Relaxed structures from a DFT study of Ba on Sr's site in SrBi2Ta2O9 (Cmc21)

They can include metastable forms and reference structures, such as a clean host or a free molecule. Learned potentials proposed many of the starting structures, and made any amorphous part.

A periodic cell (BaBi16O72Sr7Ta16), relaxed in r2SCAN:
112
Lattice="0 0 -11.1166 0 11.1055 -5.5583 12.5713 -2.7764 0" pbc="T T T"
O 10.451 8.383 -15.492
O 1.714 8.374 -15.401
O 6.296 8.422 -15.121
O 8.618 4.55 -14.103
O 0 6.696 -14.086
O 3.956 7.32 -14.102
Ta 10.468 4.183 -14.009
Ta 2.104 6.959 -14.008
Sr -0.001 9.734 -13.991
Bi 5.038 3.989 -13.536
Bi 7.544 6.765 -13.534
Bi 5.026 9.538 -13.532
O 10.451 2.716 -12.73
O 1.778 2.77 -12.662
O 2.116 5.49 -12.734
O 10.457 8.247 -12.734
O 10.882 5.503 -12.622
O 1.692 8.28 -12.623
O 6.298 2.678 -12.341
O 6.276 5.456 -12.343
O 6.297 8.232 -12.339
O 8.593 1.031 -11.313
O 3.98 3.814 -11.315
O 0 4.371 -11.298
O 8.626 6.551 -11.331
O 3.949 9.322 -11.329
O 0.004 9.968 -11.301
Ba 0.001 1.379 -11.245
Ta 10.444 1.389 -11.231
Ta 2.128 4.167 -11.23
Sr 0.002 6.917 -11.211
Ta 10.474 6.926 -11.234
Ta 2.101 9.702 -11.231
Bi 7.53 -1.211 -10.756
Bi 7.544 4.338 -10.756
Bi 5.026 7.111 -10.758
Bi 5.032 1.57 -10.744
O 10.462 2.872 -9.971
O 2.112 5.652 -9.977
O 10.452 8.402 -9.959
O 2.133 0.057 -9.938
O 10.807 0.07 -9.821
O 1.765 2.851 -9.822
O 10.883 5.606 -9.842
O 1.693 8.382 -9.841
O 6.266 0.091 -9.559
O 6.305 2.868 -9.554
O 6.273 5.644 -9.561
O 6.299 8.418 -9.563
O 8.62 4.548 -8.558
O 3.956 7.32 -8.556
O 8.6 -1.031 -8.518
O 0.008 1.164 -8.49
O 3.971 1.757 -8.529
Ta 10.47 4.182 -8.455
O 0.002 6.695 -8.515
Ta 2.104 6.958 -8.453
Ta 10.451 -1.371 -8.438
Ta 2.117 1.403 -8.435
Sr 0.001 4.168 -8.431
Sr 0.002 9.734 -8.432
Bi 7.54 1.211 -7.973
Bi 5.031 3.988 -7.973
Bi 7.539 6.762 -7.983
Bi 5.032 9.535 -7.983
O 2.131 -0.084 -7.178
O 10.451 2.691 -7.194
O 2.124 5.463 -7.199
O 10.471 8.262 -7.173
O 10.865 -0.055 -7.056
O 1.713 2.721 -7.054
O 10.856 5.498 -7.065
O 1.717 8.272 -7.066
O 6.265 -0.091 -6.779
O 6.307 2.686 -6.78
O 6.273 5.459 -6.78
O 6.301 8.233 -6.781
O 8.617 1.011 -5.775
O 3.958 3.793 -5.774
O 8.614 6.557 -5.773
O 3.958 9.327 -5.78
Sr 0 1.386 -5.655
Ta 10.466 1.385 -5.677
Ta 2.108 4.162 -5.676
O 0.001 4.412 -5.747
Sr 0 6.948 -5.651
Ta 10.461 6.922 -5.671
Ta 2.112 9.7 -5.67
O 0.002 9.876 -5.737
Bi 7.538 -1.217 -5.204
Bi 5.035 1.561 -5.203
Bi 7.543 4.34 -5.196
Bi 5.03 7.114 -5.197
O 2.121 0.073 -4.402
O 10.451 2.851 -4.398
O 2.119 5.63 -4.401
O 10.864 0.047 -4.298
O 1.711 2.824 -4.298
O 10.859 5.596 -4.285
O 6.27 0.09 -4.006
O 6.306 2.866 -4
O 6.272 5.644 -4
O 8.601 -1.028 -3.007
O 0 1.173 -2.972
O 3.973 1.747 -3.004
Ta 10.453 -1.368 -2.912
Ta 2.122 1.409 -2.911
Sr 0.002 4.175 -2.879
Bi 7.533 1.21 -2.42
O 2.1 -0.07 -1.618
O 10.795 -0.005 -1.547
O 6.269 -0.099 -1.222

A periodic cell (BaBi16O72Sr7Ta16, charge +2), relaxed in r2SCAN with forces of up to 0.34 eV/Å left:
112
Lattice="0 0 -11.1166 0 11.1055 -5.5583 12.5713 -2.7764 0" pbc="T T T"
O 10.493 8.448 -15.535
O 1.791 8.313 -15.377
O 6.324 8.398 -15.114
O 12.549 3.96 -14.157
Ta 10.474 4.25 -14.081
O 8.611 4.54 -14.104
Ta 2.086 6.921 -13.956
O 3.939 7.206 -13.967
Sr 0.062 9.695 -14.003
Bi 5.095 4.031 -13.642
Bi 7.575 6.724 -13.53
Bi 5.031 9.515 -13.536
O 10.533 2.728 -12.794
O 10.254 8.242 -12.729
O 1.838 2.814 -12.62
O 1.798 5.488 -12.566
O 10.861 5.501 -12.614
O 1.665 8.276 -12.596
O 6.277 2.67 -12.406
O 6.287 5.446 -12.363
O 6.317 8.227 -12.336
Ta 10.176 1.538 -11.374
O 8.402 1.105 -11.266
Ba 0.038 1.341 -11.275
O 4.092 3.988 -11.261
O 8.616 6.514 -11.292
O 12.522 7.206 -11.342
O 3.928 9.337 -11.326
Ta 2.294 4.125 -11.184
Sr 12.553 4.13 -11.183
Ta 10.475 6.887 -11.177
Ta 2.086 9.687 -11.219
O 12.335 1.366 -10.932
Bi 7.53 -1.252 -10.808
Bi 5.13 1.487 -10.823
Bi 5.026 7.089 -10.791
Bi 7.548 4.347 -10.75
O 11.353 0.53 -10.081
O 10.272 2.987 -10.074
O 10.472 8.415 -9.961
O 2.112 0.002 -9.866
O 2.023 5.563 -9.885
O 1.858 2.803 -9.818
O 10.888 5.626 -9.801
O 1.647 8.354 -9.845
O 6.274 0.046 -9.597
O 6.316 2.832 -9.569
O 6.252 5.63 -9.556
O 6.281 8.395 -9.57
O 8.858 -0.752 -8.863
O 3.93 7.293 -8.593
O 12.522 -1.602 -8.487
O 12.526 3.914 -8.506
O 8.593 4.578 -8.532
Ta 10.543 -1.484 -8.361
Ta 2.205 1.385 -8.412
O 4.028 1.668 -8.437
Ta 10.44 4.165 -8.442
Ta 2.09 6.959 -8.448
Sr 0.008 9.758 -8.411
Sr 0.137 4.205 -8.276
Bi 7.552 1.226 -8.022
Bi 5.068 3.993 -8.007
Bi 7.523 6.778 -8.022
Bi 4.984 9.509 -7.995
O 10.439 2.653 -7.236
O 10.488 8.264 -7.188
O 2.078 -0.062 -7.12
O 10.887 -0.046 -7.081
O 2.104 5.525 -7.091
O 1.725 8.292 -7.075
O 1.759 2.721 -7.041
O 10.816 5.491 -7.044
O 6.296 -0.12 -6.842
O 6.334 2.71 -6.786
O 6.261 5.476 -6.784
O 6.261 8.215 -6.797
O 8.607 1 -5.789
O 3.97 9.323 -5.78
Ta 10.442 1.379 -5.689
O 3.994 3.799 -5.744
O 0.009 4.396 -5.688
O 8.599 6.595 -5.75
Ta 10.441 6.948 -5.707
Sr 0.011 6.954 -5.656
O 0.022 9.836 -5.721
Sr 0.039 1.397 -5.604
Ta 2.153 4.152 -5.635
Ta 2.124 9.678 -5.649
Bi 5.025 1.562 -5.286
Bi 7.557 4.341 -5.256
Bi 7.522 -1.266 -5.222
Bi 5.05 7.102 -5.212
O 10.423 2.882 -4.442
O 2.05 0.023 -4.326
O 10.827 0.055 -4.291
O 1.736 2.789 -4.288
O 2.14 5.526 -4.26
O 10.838 5.659 -4.271
O 6.224 0.064 -4.066
O 6.322 2.836 -4.038
O 6.277 5.602 -4.004
O 8.563 -1.079 -3.031
O 3.985 1.714 -3.05
O 12.563 -1.525 -2.917
Ta 10.415 -1.348 -2.918
Ta 2.153 1.4 -2.895
Sr 0.004 4.167 -2.949
Bi 7.429 1.21 -2.566
O 2.122 -0.036 -1.552
O 10.652 0.023 -1.509
O 6.216 -0.084 -1.264

A periodic cell (BaBi36O162Sr17Ta36), relaxed in r2SCAN:
252
Lattice="12.5713 8.3291 0 12.5713 -8.3291 0 0 0 -16.6749" pbc="T T T"
Bi 7.542 -1.208 -16.302
Bi 17.601 -1.209 -16.302
Bi 5.034 1.568 -16.296
Bi 20.107 1.567 -16.299
Bi 7.537 4.343 -16.3
Bi 17.606 4.343 -16.3
O 10.455 -2.677 -15.526
O 14.688 -2.675 -15.528
O 2.131 0.052 -15.49
O 23.015 0.05 -15.487
O 10.453 2.855 -15.515
O 14.689 2.857 -15.517
O 10.807 -5.477 -15.375
O 14.337 -5.475 -15.375
O 10.879 0.058 -15.397
O 14.264 0.059 -15.396
O 10.856 5.596 -15.395
O 14.288 5.598 -15.394
O 6.302 -2.681 -15.105
O 18.84 -2.681 -15.105
O 6.272 0.096 -15.106
O 18.87 0.096 -15.107
O 6.303 2.869 -15.101
O 18.841 2.869 -15.102
O 12.571 -1.636 -14.081
O 8.624 -0.998 -14.107
O 16.519 -0.998 -14.107
O 3.969 1.756 -14.08
O 21.174 1.753 -14.08
O 12.571 3.925 -14.078
O 8.616 4.545 -14.101
O 16.526 4.545 -14.101
O 12.574 -7.165 -14.045
Sr 12.572 -4.16 -13.989
Ta 10.473 -1.369 -14.007
Ta 14.67 -1.369 -14.007
Ta 2.117 1.401 -13.992
Sr 12.571 1.406 -13.987
Ta 23.023 1.402 -13.993
Ta 10.466 4.177 -14.004
Ta 14.677 4.177 -14.004
Sr 12.57 6.952 -13.984
Bi 7.538 -4.338 -13.517
Bi 17.603 -4.34 -13.517
Bi 5.03 -1.563 -13.52
Bi 20.112 -1.563 -13.521
Bi 7.542 1.214 -13.52
Bi 17.6 1.214 -13.52
O 10.454 -2.857 -12.742
O 14.688 -2.858 -12.744
O 2.124 -0.08 -12.728
O 23.022 -0.078 -12.726
O 10.454 2.693 -12.737
O 14.689 2.692 -12.738
O 10.862 -5.609 -12.61
O 14.282 -5.609 -12.608
O 10.878 -0.053 -12.617
O 14.264 -0.054 -12.616
O 10.872 5.499 -12.617
O 14.271 5.498 -12.616
O 6.302 -2.866 -12.324
O 18.841 -2.866 -12.324
O 6.272 -0.092 -12.325
O 18.871 -0.092 -12.325
O 6.305 2.687 -12.322
O 18.837 2.688 -12.322
O 8.618 -4.544 -11.324
O 16.525 -4.543 -11.323
O 12.571 -3.923 -11.304
O 3.95 -1.776 -11.325
O 21.193 -1.775 -11.325
O 8.623 1.001 -11.327
O 16.519 1.002 -11.328
O 12.571 1.634 -11.3
O 12.572 7.184 -11.301
Sr 12.571 -6.948 -11.209
Ta 10.468 -4.173 -11.228
Ta 14.675 -4.172 -11.228
Sr 12.571 -1.399 -11.207
Ta 10.471 1.377 -11.228
Ta 14.671 1.377 -11.228
Sr 12.571 4.156 -11.207
Ta 10.47 6.929 -11.225
Ta 14.673 6.928 -11.224
Bi 7.542 -1.21 -10.743
Bi 17.601 -1.21 -10.744
Bi 5.032 1.568 -10.742
Bi 20.111 1.568 -10.742
Bi 7.542 4.343 -10.743
Bi 17.6 4.343 -10.743
O 10.456 -2.696 -9.96
O 14.686 -2.694 -9.961
O 2.116 0.077 -9.955
O 23.027 0.075 -9.953
O 10.455 2.854 -9.958
O 14.688 2.855 -9.96
O 10.873 -5.498 -9.839
O 14.271 -5.498 -9.838
O 10.877 0.052 -9.839
O 14.266 0.053 -9.838
O 10.877 5.603 -9.838
O 14.266 5.604 -9.837
O 6.301 -2.682 -9.547
O 18.842 -2.681 -9.547
O 6.273 0.095 -9.547
O 18.87 0.095 -9.548
O 6.303 2.871 -9.546
O 18.84 2.871 -9.546
O 8.624 -1.001 -8.55
O 16.519 -1.001 -8.55
O 12.571 -7.183 -8.522
O 12.571 -1.634 -8.522
Ta 10.472 -1.372 -8.45
Ta 14.671 -1.372 -8.45
O 3.95 1.775 -8.549
O 21.193 1.776 -8.549
O 12.571 3.919 -8.521
O 8.623 4.553 -8.549
O 16.519 4.553 -8.548
Ta 10.47 -6.923 -8.45
Ta 14.672 -6.923 -8.45
Sr 12.571 -4.153 -8.429
Sr 12.571 1.401 -8.428
Ta 10.471 4.179 -8.45
Ta 14.672 4.179 -8.45
Sr 12.571 6.956 -8.429
Bi 7.54 -4.336 -7.966
Bi 17.603 -4.336 -7.966
Bi 5.032 -1.56 -7.966
Bi 20.11 -1.56 -7.966
Bi 7.546 1.215 -7.968
Bi 17.597 1.215 -7.968
O 10.454 -2.855 -7.181
O 14.688 -2.856 -7.183
O 2.116 -0.078 -7.18
O 23.027 -0.077 -7.178
O 10.454 2.696 -7.183
O 14.688 2.695 -7.184
O 10.874 -5.604 -7.063
O 14.269 -5.604 -7.062
O 10.876 -0.055 -7.06
O 14.266 -0.056 -7.06
O 10.876 5.499 -7.06
O 14.267 5.498 -7.06
O 6.303 -2.864 -6.77
O 18.84 -2.864 -6.77
O 6.275 -0.09 -6.771
O 18.867 -0.09 -6.771
O 6.307 2.689 -6.773
O 18.837 2.689 -6.773
O 8.619 -4.547 -5.775
O 16.523 -4.547 -5.775
O 3.949 -1.773 -5.774
O 21.194 -1.773 -5.774
O 8.624 1.003 -5.773
O 16.519 1.003 -5.774
Sr 12.571 -6.947 -5.651
Ta 10.467 -4.173 -5.674
Ta 14.676 -4.173 -5.674
O 12.571 -3.922 -5.741
Ta 10.471 1.378 -5.673
Ta 14.671 1.378 -5.673
O 12.571 1.635 -5.747
Ta 10.47 6.928 -5.674
Ta 14.672 6.928 -5.675
O 12.572 7.187 -5.744
Sr 12.571 -1.398 -5.648
Sr 12.571 4.156 -5.648
Bi 7.546 -1.211 -5.188
Bi 17.597 -1.211 -5.189
Bi 5.039 1.563 -5.194
Bi 20.104 1.563 -5.194
Bi 7.541 4.343 -5.189
Bi 17.602 4.343 -5.189
O 10.455 -2.7 -4.397
O 14.688 -2.699 -4.398
O 2.119 0.075 -4.4
O 23.023 0.074 -4.399
O 10.455 2.855 -4.405
O 14.687 2.856 -4.406
O 10.864 -5.507 -4.293
O 14.279 -5.506 -4.293
O 10.879 0.056 -4.283
O 14.264 0.056 -4.283
O 10.875 5.605 -4.284
O 14.269 5.606 -4.284
O 6.306 -2.685 -3.992
O 18.837 -2.684 -3.992
O 6.276 0.092 -3.994
O 18.866 0.091 -3.994
O 6.305 2.869 -3.994
O 18.838 2.869 -3.994
O 12.571 -7.157 -2.973
O 12.571 -1.634 -2.967
O 8.624 -0.998 -2.995
O 16.519 -0.998 -2.995
O 3.968 1.751 -3.006
O 21.175 1.752 -3.007
O 12.572 3.928 -2.962
O 8.618 4.549 -3
O 16.525 4.548 -3
Ta 10.453 -6.923 -2.906
Ta 14.691 -6.923 -2.906
Sr 12.572 -4.152 -2.873
Ta 10.473 -1.366 -2.893
Ta 14.67 -1.366 -2.892
Sr 12.572 1.408 -2.87
Ta 10.466 4.179 -2.896
Ta 14.677 4.179 -2.896
Sr 12.572 6.955 -2.874
Bi 7.537 -4.343 -2.409
Bi 17.606 -4.343 -2.408
Bi 5.034 -1.564 -2.414
Bi 20.109 -1.563 -2.414
Bi 7.54 1.213 -2.406
Bi 17.601 1.212 -2.407
O 10.455 -2.829 -1.607
O 14.687 -2.83 -1.609
O 2.106 -0.069 -1.613
O 23.036 -0.067 -1.611
O 10.452 2.7 -1.624
O 14.691 2.699 -1.626
O 10.797 -5.559 -1.542
O 14.347 -5.56 -1.542
O 10.88 -0.045 -1.505
O 14.263 -0.046 -1.505
O 10.854 5.501 -1.508
O 14.289 5.499 -1.508
O 6.303 -2.868 -1.217
O 18.84 -2.868 -1.217
O 6.27 -0.092 -1.211
O 18.872 -0.091 -1.211
O 6.301 2.684 -1.208
O 18.841 2.683 -1.209
O 8.596 -4.519 -0.199
O 16.548 -4.517 -0.199
O 12.571 -3.95 -0.179
O 3.958 -1.778 -0.218
O 21.185 -1.777 -0.217
O 8.625 1.003 -0.214
O 16.518 1.003 -0.215
O 12.571 1.642 -0.186
O 12.572 7.1 -0.176
Ba 12.571 -6.951 -0.12
Ta 10.445 -4.158 -0.111
Ta 14.699 -4.158 -0.11
Sr 12.572 -1.401 -0.092
Ta 10.473 1.381 -0.113
Ta 14.669 1.382 -0.113
Sr 12.572 4.172 -0.091
Ta 10.459 6.918 -0.11
Ta 14.684 6.918 -0.109

A periodic cell (BaBi36O162Sr17Ta36, charge +2), relaxed in r2SCAN:
252
Lattice="12.5713 8.3291 0 12.5713 -8.3291 0 0 0 -16.6749" pbc="T T T"
O 12.319 -4.187 -16.477
Bi 20.089 1.569 -16.351
Bi 7.562 -1.214 -16.29
Bi 17.636 -1.223 -16.312
Bi 5.128 1.516 -16.348
Bi 7.557 4.333 -16.308
Bi 17.614 4.341 -16.316
O 11.354 -5.025 -15.634
O 10.267 -2.574 -15.623
O 14.606 -2.742 -15.47
O 2.112 0.032 -15.455
O 23.061 0.111 -15.518
O 14.691 2.832 -15.495
O 10.441 2.878 -15.526
O 14.418 -5.512 -15.372
O 14.258 0.037 -15.397
O 10.87 0.086 -15.382
O 10.839 5.626 -15.378
O 14.318 5.58 -15.397
O 6.301 -2.681 -15.111
O 18.865 -2.691 -15.1
O 6.285 0.095 -15.117
O 18.911 0.097 -15.109
O 6.333 2.855 -15.115
O 18.836 2.851 -15.116
O 21.45 2.053 -14.407
O 12.522 -7.163 -14.057
O 12.536 -1.633 -14.1
O 8.6 -0.978 -14.084
O 16.521 -1.032 -14.13
O 12.57 3.945 -14.08
O 8.615 4.541 -14.079
O 16.541 4.53 -14.081
Ta 10.459 -1.37 -14.009
Ta 14.681 -1.363 -14.004
Ta 2.203 1.386 -13.978
Sr 12.568 1.406 -13.98
O 4.027 1.674 -14.007
Ta 10.467 4.179 -14.003
Ta 14.696 4.163 -14
Sr 12.621 6.903 -13.996
Ta 23.121 1.29 -13.911
Sr 12.715 -4.112 -13.84
Bi 7.551 -4.312 -13.559
Bi 17.642 -4.35 -13.521
Bi 5.028 -1.566 -13.512
Bi 20.133 -1.602 -13.512
Bi 7.568 1.208 -13.504
Bi 17.627 1.214 -13.529
O 10.468 -2.881 -12.782
O 14.691 -2.832 -12.696
O 2.085 -0.078 -12.709
O 22.833 -0.078 -12.711
O 10.468 2.698 -12.733
O 14.679 2.692 -12.722
O 10.913 -5.6 -12.639
O 14.327 -5.622 -12.597
O 10.852 -0.058 -12.609
O 14.262 -0.056 -12.621
O 10.864 5.516 -12.612
O 14.278 5.494 -12.612
O 18.895 2.655 -12.372
O 6.298 -2.862 -12.319
O 18.85 -2.884 -12.323
O 6.273 -0.092 -12.324
O 18.884 -0.107 -12.327
O 6.324 2.683 -12.309
O 8.635 -4.553 -11.348
O 16.56 -4.53 -11.306
O 12.599 -3.929 -11.271
O 3.939 -1.765 -11.316
O 21.196 -1.819 -11.271
O 8.62 1.007 -11.318
O 16.525 0.996 -11.327
O 12.571 1.616 -11.292
O 12.537 7.208 -11.338
Sr 12.622 -6.934 -11.159
Ta 10.474 -4.181 -11.238
Ta 14.717 -4.172 -11.194
Sr 12.571 -1.396 -11.195
Ta 10.471 1.375 -11.223
Ta 14.679 1.369 -11.223
Sr 12.577 4.133 -11.216
Ta 10.474 6.884 -11.174
Ta 14.663 6.917 -11.213
Bi 7.543 -1.229 -10.756
Bi 5.043 1.556 -10.752
Bi 17.597 4.339 -10.751
Bi 17.607 -1.218 -10.747
Bi 20.116 1.556 -10.736
Bi 7.551 4.324 -10.733
O 10.459 -2.687 -9.986
O 23.033 0.071 -9.954
O 10.456 2.867 -9.96
O 14.718 -2.719 -9.909
O 2.097 0.059 -9.928
O 14.682 2.842 -9.945
O 10.864 -5.505 -9.849
O 14.304 -5.505 -9.823
O 14.278 0.039 -9.836
O 10.872 0.059 -9.828
O 10.904 5.599 -9.814
O 14.231 5.599 -9.838
O 6.291 -2.685 -9.553
O 6.273 0.079 -9.551
O 18.838 2.867 -9.574
O 18.84 -2.699 -9.539
O 18.872 0.085 -9.541
O 6.31 2.848 -9.532
O 16.509 4.562 -8.573
O 12.575 -7.168 -8.511
O 12.576 -1.638 -8.522
Ta 10.467 -1.377 -8.456
O 8.62 -1.015 -8.549
O 16.525 -1.006 -8.535
O 3.965 1.753 -8.526
O 21.189 1.769 -8.544
O 12.572 3.907 -8.5
O 8.631 4.558 -8.539
Ta 10.467 -6.926 -8.447
Sr 12.571 -4.161 -8.426
Ta 14.675 -1.37 -8.437
Ta 2.116 1.4 -8.428
Sr 12.579 1.388 -8.429
Ta 10.476 4.171 -8.438
Ta 14.665 4.171 -8.443
Sr 12.581 6.967 -8.399
Bi 7.526 -4.345 -7.976
Bi 17.61 -4.348 -7.97
Bi 5.025 -1.553 -7.993
Bi 20.104 -1.561 -7.98
Bi 7.541 1.208 -7.99
Bi 17.57 1.203 -7.98
O 10.457 -2.867 -7.194
O 23.029 -0.078 -7.174
O 10.451 2.683 -7.19
O 14.705 2.705 -7.158
O 10.863 -5.602 -7.061
O 14.277 -5.593 -7.054
O 14.676 -2.82 -7.117
O 2.117 -0.064 -7.143
O 10.872 -0.063 -7.055
O 14.263 -0.044 -7.057
O 14.277 5.505 -7.056
O 10.874 5.492 -7.048
O 6.282 -2.863 -6.783
O 18.837 -2.857 -6.76
O 6.268 -0.087 -6.777
O 18.841 -0.106 -6.771
O 6.322 2.69 -6.772
O 18.811 2.682 -6.8
O 8.595 -4.556 -5.778
O 16.532 -4.542 -5.757
O 3.948 -1.767 -5.755
O 21.192 -1.769 -5.755
O 8.623 0.991 -5.765
O 16.519 0.982 -5.783
Ta 10.44 -4.173 -5.681
Ta 14.684 -4.181 -5.664
O 12.561 -3.937 -5.701
Sr 12.58 -1.409 -5.667
Ta 10.461 1.392 -5.696
Ta 14.673 1.365 -5.66
O 12.578 1.618 -5.731
Ta 10.471 6.929 -5.666
Ta 14.668 6.922 -5.661
O 12.573 7.189 -5.741
Sr 12.558 -6.938 -5.64
Sr 12.579 4.151 -5.64
Bi 7.531 -1.222 -5.212
Bi 17.592 -1.243 -5.215
Bi 5.056 1.549 -5.215
Bi 20.062 1.527 -5.224
Bi 7.579 4.345 -5.219
Bi 17.544 4.349 -5.247
O 10.414 -2.685 -4.417
O 23.048 0.076 -4.385
O 14.682 2.833 -4.38
O 10.459 2.864 -4.418
O 10.826 -5.497 -4.28
O 14.285 -5.532 -4.291
O 14.675 -2.779 -4.301
O 14.314 0.016 -4.26
O 2.092 0.054 -4.349
O 10.875 0.081 -4.285
O 10.885 5.611 -4.277
O 14.259 5.593 -4.282
O 6.282 -2.723 -4.013
O 18.845 -2.719 -3.994
O 6.273 0.074 -3.999
O 18.837 0.05 -3.999
O 18.764 2.839 -4.045
O 6.34 2.858 -4.011
O 12.538 -1.621 -3.031
Ta 10.479 -1.304 -2.959
O 8.615 -1.001 -2.993
O 3.977 1.74 -3.011
O 21.131 1.7 -3.048
O 8.622 4.551 -3.019
O 16.521 4.561 -3.02
O 12.558 -7.087 -2.922
Sr 12.563 -4.173 -2.945
Ta 14.629 -1.4 -2.855
O 16.487 -1.131 -2.871
Ta 2.139 1.413 -2.907
Sr 12.585 1.414 -2.872
Ta 22.98 1.418 -2.904
O 12.573 3.932 -2.943
Ta 10.468 4.179 -2.898
Ta 14.678 4.177 -2.889
Sr 12.57 6.975 -2.877
Bi 7.393 -4.335 -2.548
Bi 17.701 -4.302 -2.505
Bi 5.004 -1.553 -2.422
Bi 20.131 -1.545 -2.43
Bi 7.563 1.196 -2.421
Bi 17.55 1.165 -2.403
O 10.521 -2.824 -1.666
O 23.043 -0.055 -1.608
O 2.102 -0.037 -1.579
O 10.449 2.695 -1.633
O 14.699 2.702 -1.608
O 10.648 -5.527 -1.501
O 14.387 -5.509 -1.503
O 14.378 -2.843 -1.468
O 10.876 -0.057 -1.502
O 14.223 -0.05 -1.493
O 10.838 5.508 -1.501
O 14.306 5.51 -1.508
O 6.272 -2.865 -1.259
O 18.767 2.682 -1.263
O 18.886 -2.871 -1.239
O 6.255 -0.066 -1.198
O 18.873 -0.097 -1.224
O 6.33 2.694 -1.228
Ba 12.603 -6.982 -0.17
Ta 10.169 -4.016 -0.246
O 3.97 -1.752 -0.228
O 21.183 -1.74 -0.208
O 8.624 0.994 -0.224
O 16.507 0.97 -0.223
O 12.566 1.643 -0.179
O 12.582 7.078 -0.174
O 8.391 -4.431 -0.143
O 16.66 -4.346 -0.134
Ta 14.859 -4.198 -0.07
Sr 12.556 -1.396 -0.061
Ta 10.471 1.386 -0.111
Ta 14.663 1.373 -0.11
Sr 12.571 4.179 -0.09
Ta 10.459 6.923 -0.115
Ta 14.691 6.913 -0.108

A periodic cell (BaBi16O72Sr7Ta16, charge +2), relaxed in HSE06 with forces of up to 0.19 eV/Å left:
112
Lattice="0 0 -11.1166 0 11.1055 -5.5583 12.5713 -2.7764 0" pbc="T T T"
O 10.504 8.422 -15.525
O 1.772 8.305 -15.405
O 6.3 8.438 -15.112
O 12.55 3.962 -14.167
Ta 10.498 4.259 -14.095
O 8.646 4.545 -14.133
Ta 2.07 6.922 -13.971
O 3.908 7.203 -13.997
Sr 0.062 9.696 -14.017
Bi 5.105 4.029 -13.578
Bi 7.584 6.709 -13.459
Bi 5.049 9.5 -13.472
O 10.551 2.748 -12.788
O 10.27 8.259 -12.714
O 1.811 2.82 -12.642
O 1.795 5.497 -12.58
O 10.872 5.514 -12.639
O 1.659 8.284 -12.621
O 6.228 2.621 -12.41
O 6.333 5.397 -12.364
O 6.29 8.182 -12.327
Ta 10.198 1.552 -11.385
O 12.52 7.202 -11.355
O 8.439 1.105 -11.297
Ba 0.035 1.345 -11.29
O 4.053 3.997 -11.285
O 8.647 6.507 -11.311
O 3.901 9.347 -11.341
Ta 2.268 4.127 -11.199
Sr 12.559 4.141 -11.197
Ta 10.496 6.888 -11.175
Ta 2.073 9.691 -11.23
O 12.324 1.362 -10.946
Bi 5.135 1.508 -10.762
Bi 7.54 -1.226 -10.738
Bi 7.563 4.356 -10.671
Bi 5.03 7.105 -10.719
O 11.393 0.549 -10.121
O 10.289 2.976 -10.068
O 10.485 8.398 -9.953
O 2.083 -0.011 -9.87
O 2.007 5.557 -9.895
O 1.64 8.347 -9.87
O 1.846 2.79 -9.844
O 10.902 5.618 -9.822
O 6.31 0.09 -9.602
O 6.288 2.87 -9.561
O 6.288 5.669 -9.553
O 6.25 8.434 -9.564
O 8.88 -0.763 -8.87
O 8.625 4.586 -8.552
O 3.9 7.283 -8.606
O 12.508 -1.606 -8.507
O 3.994 1.66 -8.457
O 12.525 3.916 -8.524
Ta 2.072 6.956 -8.458
Ta 10.552 -1.493 -8.356
Ta 2.185 1.387 -8.424
Ta 10.463 4.164 -8.445
Sr 0.012 9.761 -8.424
Sr 0.133 4.213 -8.293
Bi 7.524 6.766 -7.953
Bi 7.56 1.208 -7.949
Bi 5.07 3.973 -7.937
Bi 4.977 9.5 -7.92
O 10.459 2.675 -7.227
O 10.5 8.281 -7.181
O 2.054 -0.049 -7.124
O 10.897 -0.042 -7.102
O 1.739 2.728 -7.069
O 2.081 5.531 -7.101
O 10.835 5.503 -7.07
O 1.711 8.297 -7.099
O 6.341 -0.171 -6.853
O 6.302 2.664 -6.775
O 6.298 5.432 -6.783
O 6.221 8.171 -6.791
O 8.642 1 -5.817
O 3.958 3.794 -5.766
O 8.632 6.587 -5.77
O 3.936 9.327 -5.794
Ta 10.465 1.378 -5.693
O 0.008 4.394 -5.708
Sr 0.013 6.95 -5.671
Ta 10.458 6.954 -5.717
Ta 2.1 9.681 -5.657
O 0.019 9.84 -5.736
Sr 0.039 1.389 -5.62
Ta 2.127 4.153 -5.648
Bi 7.514 -1.265 -5.158
Bi 5.013 1.579 -5.214
Bi 7.555 4.353 -5.188
Bi 5.059 7.115 -5.143
O 10.448 2.858 -4.432
O 2.026 0.013 -4.332
O 10.845 0.044 -4.316
O 1.716 2.781 -4.314
O 2.111 5.518 -4.273
O 10.856 5.641 -4.302
O 6.262 0.11 -4.073
O 6.289 2.872 -4.025
O 6.305 5.633 -3.997
O 8.596 -1.075 -3.05
O 3.943 1.71 -3.075
Sr 0.005 4.17 -2.965
O 12.559 -1.529 -2.931
Ta 10.438 -1.342 -2.921
Ta 2.124 1.398 -2.902
Bi 7.417 1.202 -2.51
O 2.101 -0.028 -1.558
O 10.673 0.037 -1.536
O 6.239 -0.122 -1.268
